Calculated properties

Q: What does PET-OMAD-S (machine-learned potential) give for β-gallium oxide ((010) in-plane biaxial strain of +1.5%)?
A: The V/N is 11 Å^3/atom.
Experimentally, unstrained Ga2O3 (C2/m) has a volume of 10.44 Å³/atom (273 K, diffraction).

Task: estimate the PBEsol result for Rb5InC2O6F2 in Pm.
Answer: V/N 19 Å^3/atom